Calculated properties

Compound  Symmetry  Theory  Remark  Cell volume per atom [Å3/atom]  experiment
triclinic CdBiAsO5  P-1, #2  r²SCAN  -  14.6  -
tetragonal ordered Ga2P0.5Sb0.5Bi  P-42m, #111  PET-OMat-S (machine-learned potential)  -  29.2  -
tetragonal intermetallic Ru4FeGa5  P4/mmm, #123  GGA-PBEsol  -  13.1  -
rhombohedral LaOF  R-3m, #166  PET-OMat-S+D3(BJ) (machine-learned potential)  -  15.8  volume = 15.96 Å³/atom (diffraction)
orthorhombic intermetallic Pd4Au5  Immm, #71  PET-OMat-S (machine-learned potential)  -  16.7  -
rhombohedral La3P2 (lanthanum phosphide)  R-3m, #166  GGA-PBEsol  -  30.9  -
PdF4  I41md  SCAN+rVV10  -  12.1  PdF4 (Fdd2): volume = 12.57 Å³/atom (diffraction)
rhombohedral intermetallic CoPt2Ni4  R3m, #160  r²SCAN  -  12.4  -
trigonal ordered Cs1.5Rb0.5K0.5Na0.5As  P3m1, #156  r²SCAN  -  41.5  -
orthorhombic intermetallic Co5Al3Ga3  Imm2, #44  r²SCAN  -  12.1  -
orthorhombic intermetallic V6CrOs5  Immm, #71  r2SCAN+rVV10  -  13.2  -
tetragonal intermetallic SrSc4Zn5  P4/mmm, #123  PET-OMat-S (machine-learned potential)  -  20.6  -
tetragonal intermetallic MgHf2In  P4/mmm, #123  r²SCAN  -  21.2  -
Ta2MoN3  P-62m  PET-OMAD-S (machine-learned potential)  -  11.0  -
orthorhombic ordered LaPSe0.25S0.75  Pmn21, #31  HSE06  -  23.4  -
monoclinic Sb6Se4Te5  C2/m, #12  rVV10  -  31.8  -
monoclinic intermetallic RhNi3Pt  Cm, #8  GGA-PBEsol  -  12.1  -
rhombohedral KAg3ZrSeS3  R3m, #160  r²SCAN  -  27.1  -
MnRu5Al10  I4mm  GGA-PBEsol  -  13.5  -
monoclinic ordered Ba0.5Ca0.5Rh2In  P2/m, #10  SevenNet-l3i5 (machine-learned potential)  -  24.1  -
rhombohedral TaMoN (tantalum molybdenum nitride)  R3m, #160  GGA-PBEsol  -  12.5  TaMoN (P4/nmm): volume = 12.34 Å³/atom (diffraction)
monoclinic ordered HgS0.25Te0.75  Cm, #8  r²SCAN  -  33.1  -
monoclinic BaSrCa4O6 (barium strontium calcium oxide)  C2/m, #12  MACE-MPA-0 (machine-learned potential)  -  15.9  -
monoclinic ordered Cd0.8Hg0.2S0.4Te0.2Se0.4  Cm, #8  PET-OMAD-S (machine-learned potential)  -  27.9  -
monoclinic ordered Sr0.5Ca0.5Ag2  C2, #5  r²SCAN  -  24.3  -
Ir5Rh4  Immm  r²SCAN  -  14.0  -
tetragonal Ta5Te2 (tantalum telluride)  I4/mmm, #139  rVV10  -  21.9  -
Li4TaNbV2S8  Imm2  GGA-PBEsol  doubtful: it relaxed to a cell whose proportions differ from the given one's by over 8%  14.7  -
monoclinic Sr2ZnNAs  P21/m, #11  GGA-PBEsol  -  22.0  -
tetragonal BaCu2O2 (barium copper oxide)  I41/amd, #141  HSE06  -  16.7  volume = 16.48 Å³/atom (diffraction)
ZrPd3  I4/mmm  r²SCAN  -  16.2  ZrPd3 (P63/mmc): volume = 15.74 Å³/atom (diffraction)
monoclinic USb2O6  C2/m, #12  r2SCAN+D3(BJ)  -  14.8  volume = 14.96 Å³/atom (diffraction)